Simulation summary

[r2SCAN+D3(BJ)] C11H12FIN4O3 in P1, at 2 GPa: V/N = 8.9 Å³/atom [experiment: C11H12FIN4O3 (P1) at ambient pressure: volume = 10.30 Å³/atom (293 K, diffraction)]
[PBEsol] Ca2LaYGa4Si4 in C2/m, on the lattice of Ca2LaYAl4Si4: calculated electronic band gap = 0.00 eV
[r2SCAN] HgSe in P63/mmc: a-axis lattice constant = 4.533 Å, unit-cell parameter c = 6.586 Å, density ρ = 7.923 g/cm³, mean distance to the closest neighbouring atom = 2.617 Å, closest interatomic contact involving mercury = 2.617 Å [experiment: HgSe (F-43m): density = 8.38 g/cm³]
[PBEsol] BaYBS4 in C2/m: electron band mass = 0.62 m₀
[r2SCAN] Ti3Pt12Cu in P4/mmm, lattice fixed to that of Mn3Pt12Cu: electronic density of states near the Fermi level (within about 0.4 eV) = 0.556 states/eV per atom, G_Hill = 106.2 GPa, Young's modulus (Voigt–Reuss–Hill average) = 280.6 GPa, C11 = 370.9 GPa, C12 = 209.3 GPa, C13 = 206.1 GPa
[HSE06] NaLiHfTeO6 in R3: density ρ = 5.708 g/cm³, mean distance to the closest neighbouring atom = 1.988 Å, a-axis lattice constant = 5.332 Å, unit-cell parameter c = 15.31 Å, average distance from the Hf site to its 6 nearest neighbors = 2.084 Å
[HSE06+D3] HfBr2Cl in Amm2: V/N = 31.1 Å³/atom
[MS-PBEl] PuRu3C in Pm-3m: formation energy per atom = -0.07 eV/atom